| Compound | Symmetry | Case | Functional | Remark | Result | experimental value |
|---|---|---|---|---|---|---|
| chalcopyrite cadmium tin arsenide | - | - | r²SCAN+rVV10 | - | heat of formation -0.18 eV/atom | formation enthalpy = -60.7 kJ/mol |
| open-framework silicon (Si24) | Cmcm | - | DD-r²SCANH | - | bandgap difference (lowest direct − fundamental, DD-r2SCANH) 0.07 eV | - |
| Zr5NbN5H2 | P3m1 | - | r²SCAN | - | V/N 11.2 Å³ per atom | - |
| Ta8MoGa2Ge | Cccm | - | r²SCAN | - | calculated density 14.38 g/cc; formation energy with respect to competing phases 145 meV per atom; cohesive energy per atom 6.73 eV/atom; Fermi-level density of states 1.15 per eV per atom | - |
| lithium lead lutetium telluride Li3Pb2Lu3Te8 | P2/m | - | r²SCAN+rVV10 | - | calculated band-gap energy 1.29 eV | - |
| ZnInPS | R3m | temperature: 300 | r²SCAN+rVV10 | - | phonon thermal conductivity κph in the direction where it is highest, from the Boltzmann equation with r2SCAN at room temperature 16.81 W/(m·K); isotopically pure average lattice thermal conductivity at room temperature (r2SCAN, BTE) 15.68 W/(m·K); relative weight of four-phonon processes in the scattering of heat-conducting phonons at room temperature (r2SCAN Boltzmann transport) 17.0 %; phonon mean-free-path at a normalised accumulated thermal conductivity of 0.5 at room temperature (Peierls–Boltzmann equation, r²SCAN) 183.2 nm; κph,a (300 K, r2SCAN BTE) 14.73 W/(m·K); phonon thermal conductivity along b at room temperature from r²SCAN Boltzmann transport calculations 14.73 W/(m·K) | - |
| Ge2As2S7 | Fdd2 | - | r²SCAN with the gap of HSE06, with independent particles | - | k (film, λ = 193 nm) 1.20; film refractive index at 193 nm 2.30 | - |
| 3R delafossite YCuO2 | - | temperature: 300 | Boltzmann equation in the hybrid HSE06 | - | average phonon linewidth as a percentage of frequency at room temperature from a BTE calculation at the HSE06 level 1.55 %; fractional contribution of the wave-like channel to κph at room temperature (BTE, HSE06 force constants) 0.37 % | - |
| LiMg2SbP | Cm | - | r²SCAN | - | transparency bandwidth above the lowest plasmon energy 0.00 eV; hyperbolic window width ΔE 1.71 eV; C* 13; L* value 56; color coordinate a* 13; colour coordinate b* 0.0 | - |
| Mg13GeO12 | R-3m | - | r²SCAN | - | transparency bandwidth above the lowest plasmon energy 0.10 eV; hyperbolic window width ΔE 1.34 eV; C* 38; L* value 55; color coordinate a* -5; colour coordinate b* 37 | - |
| V-Re-Fe compound V6ReFe3 | R-3m | (10-11) surface | r²SCAN | - | work function φ 3.84 eV | - |
| BN | P-6m2 | - | r²SCAN | without LO-TO splitting | highest Γ-point phonon frequency 1372 cm-1 | BN (hexagonal, AA' stacking, P63/mmc): highest zone-centre phonon = 1367 cm⁻¹ (infrared spectroscopy) |
| Sm2B4O9 | P-1 | (10-1) surface | r²SCAN | 4f levels left out | ionization potential 7.16 eV | - |
| Ho-Au compound HoAu | Cmcm | - | isotropic Eliashberg theory in r²SCAN | - | Tc obtained from the isotropic Eliashberg equations with the r²SCAN functional 0.1 K | - |
| Be2Si4C5 | R3m | - | r²SCAN | - | V/N 9.6 Å³ per atom | - |
| Cd2TeS | P-4m2 | (100) surface | r²SCAN | - | γ_surf 0.31 J/m2 | - |
| CdZnSiSe4 | I-4 | - | HSEsol | - | V/N 24.1 Å³ per atom | - |
| ZnGa2GeN4 | Pc | - | r²SCAN | - | V/N 11.4 Å³ per atom | - |
| cubic aluminum antimonide | - | temperature: 300 | Boltzmann equation in r²SCAN+rVV10 | - | isotropically averaged lattice contribution to the thermal conductivity at room temperature (vdW-corrected r2SCAN) 56.1 W/(m·K); minimum over directions of the lattice thermal conductivity κl at room temperature from r2SCAN Boltzmann transport 56.14 W/(m·K); lattice thermal conductivity anisotropy ratio κ_max/κ_min at room temperature (BTE, r2SCAN) 1.00; average frequency-normalised phonon linewidth at room temperature (Boltzmann transport, r2SCAN) 0.18 %; fraction of the phonon thermal conductivity carried by interband tunneling at room temperature (r2SCAN BTE) 0.57 % | thermal conductivity = 0.6 W/(cm K) (298 K, lattice part) |
| α-NiS | P63/mmc | start: r²SCAN | DFT (r²SCAN) | - | r2SCAN mean-field band gap underlying one-shot GW 0.72 eV | - |
| wurtzite-stannite Cu2CdSiS4 (010) surface | - | - | r²SCAN | - | ionization potential 5.29 eV | - |
| lithium manganese cobalt antimonide LiMnCoSb | F-43m | - | r²SCAN | - | calculated density 7.34 g/cc; cohesive energy per atom 3.22 eV/atom; Fermi-level density of states 0.261 per eV per atom | - |
| magnesium cobalt manganese oxide MgCo2MnO6 | R3 | temperature: 300 | r²SCAN+U | without scattering by spins | lattice thermal conductivity along the most conductive direction at room temperature (BTE, r2SCAN+U) 35.77 W/(m·K); orientation-averaged κph at room temperature with all elements monoisotopic (Boltzmann transport, r2SCAN with a Hubbard U correction) 34.70 W/(m·K); κL along a at room temperature (BTE, r2SCAN+U) 33.76 W/(m·K); b-axis κL at room temperature from the phonon BTE with r2SCAN+U 33.76 W/(m·K); κL along c at room temperature (r2SCAN+U, phonon BTE) 35.77 W/(m·K) | - |
| Ar2CrF10 | R-3m | - | HSE06 | - | calculated Eg (direct) 2.83 eV | - |